Simulation summary

## Ta2TiC2 (tantalum titanium carbide) in R-3m
LDA results
density of states at the Fermi level: 0.230 states/eV per atom

## ordered AgScTe0.5Se1.5 in Fmm2
PBE results
volume: 30 Å³ per atom

## chalcopyrite silver gallium telluride
PBEsol results
volume: 30 Å³ per atom
observed: volume 29.51 Å³/atom (diffraction)

## YAlO3 (yttrium orthoaluminate) in R-3c
PBEsol results
mean electronic relative permittivity: 4.278
observed: YAlO3 (orthorhombic distorted perovskite (Pbnm), Pnma): electronic permittivity 3.7 (single crystal, along c, 300 K, spectroscopic ellipsometry)